crystal	space group	case	theory	remark	formation enthalpy [eV per atom]	experiment
BiSbSTe₂	-	freestanding sheet	PET-OMat-S (machine-learned potential)	-	-0.19	-
PdWSe₄	P2/m, #10	-	vdW-DF-cx	-	-0.19	-
Hf₄PtZn	C2/m, #12	-	PBEsol	-	-0.57	-
Mo₂Rh₃	P3̄m1, #164	-	MACE-MPA-0 (machine-learned potential)	-	0.09	-
TaSnSe4	P2/m	-	rev-vdW-DF2	-	-0.54	-
InScO₃	R3, #146	-	MACE-MPA-0 (machine-learned potential)	-	-2.62	-
Sr₂TaSnO₆	P4/mmm, #123	-	AM05	-	-2.60	-
Sr2CrPbO6	Fm-3m	-	r2SCAN+rVV10	doubtful: it includes the strain energy of another functional's geometry	-2.29	-
Cd₂AsCl	P6̄m2, #187	-	revTPSS	doubtful: it includes the strain energy of another functional's geometry	-0.23	-
AuBiS₂	P3m1, #156	-	PBE	-	0.05	-
TiMoGe	P3m1, #156	-	PBE	doubtful: it includes the strain energy of another functional's geometry	-0.01	-
TaWSSe₃	P3m1, #156	-	PBE+D3(BJ)	-	-0.74	-
B2NP	R3m	-	MS2	doubtful: it includes the strain energy of another functional's geometry	-0.32	-
KHP₂O₆	R32, #155	-	PBEsol	-	-1.13	-
YSc₃As₄	R3̄m, #166	-	PET-OMAD-S (machine-learned potential)	-	-1.45	-
ordered Sn₀.₅Si₀.₅S₂	C2, #5	-	LDA	-	-0.47	-
PbSnO₂	Pma2, #28	-	r²SCAN	doubtful: it includes the strain energy of another functional's geometry	-1.32	-
Na₃BiSe₃	P2₁3, #198	-	LDA	doubtful: it includes the strain energy of another functional's geometry	-0.81	-
Li2Ni3Ga	R-3m	-	PBE	doubtful: it includes the strain energy of another functional's geometry	-0.17	-
AgTe₃	Im3̄m, #229	-	PBE	-	-0.02	-
Bi₂Ga₂Al₂Se₉	Pbam, #55	-	PBE+D3(BJ)	doubtful: it includes the strain energy of another functional's geometry	-0.43	-
Ag₃In₄Bi	Pm, #6	-	PBE	-	0.03	-
ReSeTe	P6̄m2, #187	-	r²SCAN	doubtful: it includes the strain energy of another functional's geometry	0.05	-
ordered Cd₀.₅Zn₀.₅S	P3̄m1, #164	-	PW91	-	-0.57	-
SnZr₂MoS₈	P3m1, #156	-	LDA	-	-1.21	-
Ag₃Ga₅	Amm2, #38	-	PBE	doubtful: it includes the strain energy of another functional's geometry	0.02	-
PbMgSSe	Pmm2, #25	-	PBEsol	-	-0.75	-
ordered In₀.₅Al₀.₅N	P3m1, #156	-	MACE-MPA-0 (machine-learned potential)	-	-0.61	-
PdNiSn₂	Pmn2₁, #31	-	LDA	-	-0.39	-
TaRuCo₂	P4/mmm, #123	-	MACE-MPA-0 (machine-learned potential)	-	-0.21	-
SrSi₂	P3̄m1, #164	-	WC	-	-0.48	SrSi2 (I41/amd): formation enthalpy -120.9 kJ/mol (298 K, Knudsen effusion mass spectrometry and weight loss)
ordered PtCuIn₀.₅Al₀.₅	P6̄m2, #187	-	PBE	-	-0.37	-